We ran DFT (PBE) on MnFe3PdNi3 [P4mm] (-1% uniaxial strain along [110]) and found that its volume per atom is 12.2 Å³/atom.

When In2Ga3AlP6 [Cm] (at 3 GPa) is calculated with PET-OMAD-S (machine-learned potential), the volume per atom is 19.2 Å³/atom.

When Y3Ni13B2 [P6/mmm, #191] (+0.5% (0001) biaxial strain) is calculated with DFT (PBEsol), the volume per atom is 12.4 Å³/atom.

We ran DFT (PBE) on HfTi4N5 [Immm, #71] and found that its volume per atom is 10.1 Å³/atom.

We ran MACE-MPA-0 (machine-learned potential) on TiNbO4 [Cmmm, #65] and found that its volume per atom is 11.5 Å³/atom.

When Bi2O2Se [I4/mmm, #139] ([001] axis strained uniaxially by +0.75%) is calculated with DFT (PBE), the volume per atom is 19.2 Å³/atom. In the lab, unstrained Bi2O2Se (I4/mmm) shows a volume of 18.49 Å³/atom (diffraction).

When AgBiNCl [R3m] is calculated with DFT-LDA, the volume per atom is 18.6 Å³/atom.

We ran GFN1-xTB (tight binding) on Ga6Al2P7As [P3m1, #156] (+2.25% (0001) biaxial strain) and found that its volume per atom is 23.1 Å³/atom.

When MgCdTe2 [I-42d, #122] is calculated with SevenNet-l3i5 (machine-learned potential), the volume per atom is 35.4 Å³/atom.

When WMo [Imma, #74] is calculated with PET-MAD-S 1.6 (machine-learned potential), the volume per atom is 15.9 Å³/atom.

When CdSnO2Se [P4/mmm] is calculated with PET-OMat-S (machine-learned potential), the volume per atom is 18.3 Å³/atom.

When CaCu5-type LaCu5 [P6/mmm] is calculated with DFT (PBEsol), the volume per atom is 15.2 Å³/atom.

When ScCu2InO4 [P2/m, #10] (+1% (001) biaxial strain) is calculated with DFT (PBE), the volume per atom is 13.9 Å³/atom.

When SnZnO2 [P4mm, #99] is calculated with rVV10, the volume per atom is 17.4 Å³/atom.

We ran DFT (PBEsol) on TaSbO5 [Amm2] (-1.6% uniaxial strain along [010]) and found that its volume per atom is 13.7 Å³/atom.

When Mg2Zn5O7 [R3m, #160] (at 4 gigapascals) is calculated with PET-OMAD-S+D3(BJ) (machine-learned potential), the volume per atom is 11.3 Å³/atom.

When TaNb3P4 [C2, #5] ([100] axis strained uniaxially by +2.25%) is calculated with DFT (PBEsol), the volume per atom is 15.7 Å³/atom.

When MnCoS2 [R-3m, #166] ([0001] axis strained uniaxially by -1%) is calculated with DFT (PBEsol), the volume per atom is 13.4 Å³/atom.

When SnGeSi6 [Amm2, #38] is calculated with r2SCAN meta-GGA, the volume per atom is 22.0 Å³/atom.

We ran SevenNet-l3i5 (machine-learned potential) on ZnSiPSb [I2_12_12_1, #24] and found that its volume per atom is 23.2 Å³/atom.

When fluorite-type CoSi2 [Fm-3m, #225] (-0.75% (001) biaxial strain) is calculated with GFN1-xTB (tight binding), the volume per atom is 13.6 Å³/atom. Experiment gives unstrained CoSi2 (Fm-3m) a volume of 12.87 Å³/atom (diffraction).

We ran AM05 on Hg4TeO7 [F-43m, #216] and found that its volume per atom is 17.5 Å³/atom.

We ran GFN1-xTB (tight binding) on Al5PAs4 [R3m, #160] (+2% (0001) biaxial strain) and found that its volume per atom is 22.2 Å³/atom.

When As4NI [P3m1, #156] is calculated with rev-vdW-DF2, the volume per atom is 21.3 Å³/atom.